{"compound": "Li₃BeZn₂As₃", "space_group": "P3m1", "method": "DFT-r2SCAN", "mean atomic volume [Å^3/atom]": 16.2}
{"compound": "Cd₃As₂", "space_group": "I4̄2d", "method": "r2SCAN+rVV10", "density [g/cm3]": 6.33, "E_hull (compound itself excluded from the hull) [meV per atom]": 55, "energy of cohesion [eV per atom]": 2.12, "electronic DOS g(EF) [per eV per atom]": 0.00, "measured": "Cd3As2 (I41/acd): density = 6.21 g/cm³ (300 K)"}
{"compound": "Fe2PtBr8", "space_group": "C2/m", "method": "r2SCAN+U+rVV10", "computed Eg (direct) [eV]": 1.56}
{"compound": "PbCuO₂Br", "space_group": "P2₁/m", "method": "r2SCANh", "magnetic moment per atom [μB per atom]": 0.06}
{"compound": "SrMgF₄", "space_group": "Cmc2₁", "method": "DFT-r2SCAN", "computed Eg (direct) [eV]": 7.79}
{"compound": "Mg2SiSe4", "space_group": "Pnma", "method": "r2SCANh", "magnetic moment per atom [μB per atom]": 0.00}
{"compound": "CsNO₃", "space_group": "Pmmn", "method": "DFT-HSE06", "computed Eg (direct) [eV]": 5.23}
{"compound": "NaBaAs", "space_group": "P6̄2m", "method": "an optimally tuned hybrid (PBE-based, with a spin-orbit correction)", "computed band gap indirectness (E_dir − Eg) from the optimally tuned hybrid [eV]": 0.00}
{"compound": "KInTe₂", "space_group": "I4̄m2", "method": "DFT-HSE06", "computed Eg (direct) [eV]": 1.57}
{"compound": "Al(CO3)(OH)·H2O", "space_group": "Pc", "method": "DFT-HSE06", "mean atomic volume [Å^3/atom]": 8.8}
{"compound": "Re₃Os₄Pd", "space_group": "P6̄m2", "method": "DFT-PBE", "magnetic moment per atom [μB per atom]": 0.00}
{"compound": "BaSr₃Nb₂Mo₂O₁₂", "space_group": "R32", "method": "DFT-r2SCAN", "computed Eg [eV]": 0.22}
{"compound": "KCuSe", "space_group": "P6₃/mmc", "method": "DFT-HSE06", "computed Eg (direct) [eV]": 1.31}
{"compound": "Cs₂Be₂O₃", "space_group": "P2₁/c", "method": "DFT-r2SCAN", "formation energy per atom [eV per atom]": -2.25}
{"compound": "C₁₀H₁₀O₄S₂", "space_group": "P1̄", "method": "r2SCAN+D4", "magnetic moment per atom [μB per atom]": 0.00}
{"compound": "KCuF₄", "space_group": "P2₁/m", "method": "DFT-r2SCAN", "formation energy per atom [eV per atom]": -2.20}
{"compound": "CuCd₂GaSe₄", "space_group": "I4̄2m", "method": "r2SCANh", "formation energy per atom [eV per atom]": -0.70}
{"compound": "BaFe₂P₂", "space_group": "I4/mmm", "method": "DFT-PBE", "magnetic moment per atom [μB per atom]": 0.00}
{"compound": "K₃Mg₂F₇", "space_group": "I4/mmm", "method": "DFT-r2SCAN", "mean atomic volume [Å^3/atom]": 13.8}
{"compound": "Cs₂TaNbO₆", "space_group": "C2/m", "method": "DFT-r2SCAN", "G-modulus [GPa]": 24, "Young's modulus (Y) [GPa]": 65}
{"compound": "ZrGeAs", "space_group": "P4/nmm", "method": "DFT-r2SCAN", "mean atomic volume [Å^3/atom]": 18.9}
{"compound": "NaCo₃O₆", "space_group": "C2/m", "method": "r2SCAN+U", "maximum local magnetic moment [Bohr magnetons]": 1.04, "μ_0M_s [T]": 0.00, "energy of the lowest non-ferromagnetic order relative to the ferromagnetic state [meV per magnetic atom]": -18}
{"compound": "layered perovskite K₂MnF₄", "method": "r2SCAN+U+rVV10", "maximum local magnetic moment [Bohr magnetons]": 4.20, "μ_0M_s [T]": 0.00, "energy of the lowest non-ferromagnetic order relative to the ferromagnetic state [meV per magnetic atom]": -27, "measured": "ordered moment = 4.5 μB (tetragonal, for Mn, neutron diffraction)"}
{"compound": "CsCuCoF7", "space_group": "Pc", "method": "r2SCAN+U", "density [g/cm3]": 4.45}
{"compound": "V₂Be₃Si", "space_group": "Cmcm", "method": "PET-OMAD", "thermal pressure coefficient at 300 K from a machine-learning potential [MPa/K]": 4.44}
{"compound": "hexagonal LaBr3", "space_group": "P63/m", "method": "r2SCAN+rVV10", "formation energy per atom [eV per atom]": -2.30, "measured": "formation enthalpy = -907.3 kJ/mol (powder, 298.15 K, solution calorimetry in HCl)"}
{"compound": "LaPt₃Be₂", "space_group": "P6/mmm", "method": "DFT-r2SCAN", "density [g/cm3]": 13.07, "E_hull (compound itself excluded from the hull) [meV per atom]": -33, "electronic DOS g(EF) [per eV per atom]": 0.30}
{"compound": "CsAgWO₄", "space_group": "I4̄", "method": "r2SCAN+rVV10", "B0 [GPa]": 21}
{"compound": "ZrTi₂Al", "space_group": "Cmcm", "method": "DFT-PBE", "magnetic moment per atom [μB per atom]": 0.00}
{"compound": "MnFeCu₂P₂", "space_group": "P4₂22", "method": "DFT-r2SCAN", "formation energy per atom [eV per atom]": -0.24}
{"compound": "RbPtF₃", "space_group": "Pm3̄m", "method": "DFT-r2SCAN", "computed Eg [eV]": 1.16}
{"compound": "Na₂CoP", "space_group": "P4/nmm", "method": "DFT-r2SCAN", "B0 [GPa]": 20}